Crystal & Space group & System & Method & Result & lab value \\
\hline
monoclinic VMgSi$_{2}$O$_{6}$ & C2/c & - & r2SCAN+U & shear modulus 64 GPa; Young's modulus 164 GPa & - \\
monoclinic Cd$_{4}$Ag$_{8}$Si$_{4}$SeS$_{15}$ & Cm & - & r2SCANh & volume 22.4 Å³/atom & - \\
monoclinic Mo$_{2}$La$_{2}$C$_{3}$ & C2/m & - & r2SCAN & net magnetic moment 0.00 μB/atom & - \\
defect chalcopyrite Ga$_{2}$MnSe$_{4}$ & - & - & r2SCAN & volume 25.2 Å³/atom & volume = 24.76 Å³/atom (diffraction) \\
monoclinic CdAg$_{2}$GeS$_{4}$ & Pc & - & r2SCAN+rVV10 & calculated band gap 1.32 eV & CdAg2GeS4 (orthorhombic): band gap = 2.32 eV \\
TlSn2Te3 & P-3m1 & - & r2SCAN & formation energy -0.29 eV/atom & - \\
monoclinic MgB$_{2}$O$_{4}$ & P2$_{1}$/c & (100) slab & r2SCAN & ionization energy 5.50 eV & - \\
tetragonal Pt$_{2}$Pd$_{3}$ & I4/mmm & (001) slab & PBEsol & work function 5.20 eV & - \\
hexagonal GaTi$_{2}$O & P6$_{3}$/mmc & - & r2SCAN & density 5.92 g/cm³; energy above competing phases 106 meV/atom; cohesive energy 5.35 eV/atom; states at Fermi level 0.61 per eV per atom & - \\
hexagonal Os$_{3}$W & P6$_{3}$/mmc & (10$\bar{1}$3) slab & r2SCAN+rVV10 & work function 4.80 eV & - \\
monoclinic NO$_{2}$AsF$_{6}$ & C2/m & Mo$_\text{As}$ center & the study of a defect (r2SCAN+rVV10, against HSE06's band edges) & defect's formation energy in mid-gap, under the growth that favours it 1.63 eV & - \\
orthorhombic Mg$_{2}$GeSe$_{4}$ & Pnma & - & HSE06 & calculated least direct gap 2.57 eV & band gap = 2.02 eV (orthorhombic, single crystal) \\